{"formula": "Ta₄Ru₂NiAl₉", "sg": "P4mm", "case": "biaxially strained by -4.5% in the (001) plane, cell otherwise fixed", "xc": "HSE", "computed bandgap energy [eV]": 0.0}
{"formula": "palmierite-type strontium orthovanadate", "case": "uniaxial ε_[11̄00] = +1.5%, ε_⊥ = 0", "xc": "r²SCAN", "avg. NN distance r_NN [angstrom]": 1.891, "min. O–1NN distance [angstrom]": 1.698, "longest O bond length in the first coordination shell [angstrom]": 1.724}
{"formula": "WCo₇", "sg": "Fm3̄m", "case": "lattice fixed to that of WCu₇", "xc": "PBEsol+DMFT", "maximum PM-phase persistent d-shell moment [μB]": 1.290, "largest instantaneous d-shell moment m_inst [μB]": 1.800, "quasiparticle mass renormalisation": 2.424}
{"formula": "Fe4Co3Pt2", "sg": "Imm2", "xc": "GGA-PBEsol", "magnetic moment [μ_B/atom]": 1.8}
{"formula": "C₂₇H₂₂N₂O", "sg": "P1̄", "case": "at 2 GPa", "xc": "rVV10", "directionally averaged hole effective mass (harmonic mean) [m0]": 2.152}
{"formula": "Ir₈Ag", "sg": "I4/mmm", "xc": "r²SCAN", "computed bandgap energy [eV]": 0.0}
{"formula": "MgSnPBi", "sg": "I2₁2₁2₁", "xc": "r²SCAN", "formation energy per atom [eV/atom]": -0.2}
{"formula": "KInTe", "sg": "Cmcm", "xc": "GGA-PBEsol", "density [g/cm^3]": 4.338, "avg. NN distance r_NN [angstrom]": 3.112, "unit-cell parameter a [angstrom]": 4.357, "unit-cell parameter b [angstrom]": 18.53, "c [angstrom]": 5.339, "mean Te-site bond distance (CN = 2) [angstrom]": 2.937}
{"formula": "CaTi₂O₄", "sg": "Cmcm", "case": "[100]–[001] shear strain: +4.5%", "xc": "PET-OMat-S (machine-learned potential)", "E_strained − E_unstrained [meV per atom]": 6.178, "shearing stress [GPa]": 3.853}
{"formula": "neon", "sg": "Fm3̄m", "xc": "HSE06+BSE", "binding energy of the first direct exciton [eV]": 3.975, "energy of the first bright exciton [eV]": 10.68, "index of refraction n at a wavelength of 589 nm accounting for electron-hole attraction": 1.160, "experiment": "Ne (Fm-3m): exciton binding 4.22 eV (by optical transmission, on a film)"}
{"formula": "bridgmanite (magnesium metasilicate)", "sg": "Pnma", "xc": "MACE-MPA-0 (machine-learned potential)", "formation energy per atom [eV/atom]": -2.7, "experiment": "formation enthalpy -1445.1 kJ/mol (perovskite, 298.15 K)"}
{"formula": "BiSb₃Te₆", "sg": "C2/m", "case": "ordered C2/m structure with 47% unlike-atom pairs", "xc": "GGA-PBEsol", "V/N [Å^3/atom]": 31}